1. CuRhNiFe (F-43m, cubic): r2SCAN magnetisation 1.07 T, spin polarisation at Fermi level -24 %
2. IrNa₂KO₄ (I-4, tetragonal): r2SCAN magnetisation 0.20 T
3. PuO₈I₂ (P2₁/c, monoclinic): r2SCAN+rVV10 magnetisation 0.14 T
4. CeK₂CsBr₆ (P2₁/c, monoclinic): r2SCAN+U magnetisation 0.028 T
5. Pt₅CrP (P4/mmm, tetragonal): r2SCAN magnetisation 0.38 T, spin polarisation at Fermi level 76 %
6. PuGa₂MnO₈ (Cmmm, orthorhombic): r2SCAN magnetisation 0.45 T
7. PuInSrBr₆ (P-31c, trigonal): r2SCAN+U magnetisation 0.16 T
8. Pu₂UCa₃N₆ (C2/m, monoclinic): r2SCAN magnetisation 0.64 T, spin polarisation at Fermi level 100 %
9. NaEuS₂O₈ (P2₁/m, monoclinic): r2SCAN magnetisation 0.45 T
10. IrRhNiNb (Pmmm, orthorhombic): r2SCAN magnetisation 0.14 T, spin polarisation at Fermi level -44 %
11. Am₃Cr₄CeO₁₂ (Pm, monoclinic): r2SCAN+U magnetisation 0.96 T, spin polarisation at Fermi level 100 %
12. Mn₅O₉F (P1, triclinic): r2SCAN+U+rVV10 magnetisation 1.16 T
13. trippkeite CuAs₂O₄: r2SCAN magnetisation 0.11 T; vs observed: net moment = 0.15 μB/atom (at 1.85 K, by SQUID magnetometry, on randomly oriented crystals)
14. VNp₂LiO₈ (Cmmm, orthorhombic): r2SCAN magnetisation 0.32 T, spin polarisation at Fermi level 100 %
15. Cs3KMn2Br9 (P-3m1): r2SCAN+U+rVV10 magnetisation 0.21 T, spin polarisation at Fermi level 100 %
16. Mn₇SnP₁₂O₄₈ (P1, triclinic): r2SCAN+U magnetisation 0.16 T, spin polarisation at Fermi level 100 %
17. Pt₉Cr₂Hf (P4/mmm, tetragonal): r2SCAN magnetisation 0.39 T, spin polarisation at Fermi level 44 %
18. Ruddlesden–Popper Mn₂LaSr₂O₇: r2SCAN+U magnetisation 0.54 T, spin polarisation at Fermi level 100 %
19. ZnAg₄F₇ (C2/m, monoclinic): r2SCAN magnetisation 0.072 T, spin polarisation at Fermi level -81 %
20. PuCa₂Na₃O₆ (C2/m, monoclinic): r2SCAN+U magnetisation 0.21 T
21. Ba₆N₃Te (P2₁/m, monoclinic): r2SCAN+rVV10 magnetisation 0.012 T, spin polarisation at Fermi level 35 %
22. Gd3MgPdCd2Ga2 (Amm2): r2SCAN magnetisation 1.29 T, spin polarisation at Fermi level -27 %
23. GaFe₁₄Mn (Cmmm, orthorhombic): r2SCAN magnetisation 2.41 T, spin polarisation at Fermi level -54 %
24. Ti₃Mn₅Ca₇SrO₂₂ (P1, triclinic): r2SCAN+U magnetisation 0.078 T
25. Sn₂CuLa₆ (P-62m, hexagonal): r2SCAN magnetisation 0.058 T, spin polarisation at Fermi level 52 %
26. Ir₄LaSr (F-43m, cubic): r2SCAN magnetisation 0.026 T, spin polarisation at Fermi level -22 %
27. LiPb2MnO6 (R3): r2SCAN magnetisation 0.21 T, spin polarisation at Fermi level -37 %
28. Ce₄LiOS₆ (P6₃mc, hexagonal): r2SCAN magnetisation 0.14 T, spin polarisation at Fermi level 100 %
29. IrNi₃Sr₂Sb₄ (P-4m2, tetragonal): r2SCAN magnetisation 0.007 T, spin polarisation at Fermi level -3 %
30. CsZn2PuBr8 (R-3): r2SCAN+U magnetisation 0.14 T
31. Co₇Mn₄As₆ (Im-3m, cubic): r2SCAN magnetisation 1.27 T, spin polarisation at Fermi level 80 %
32. Zr5FeBi2 (Pbam): r2SCAN magnetisation 0.016 T, spin polarisation at Fermi level -14 %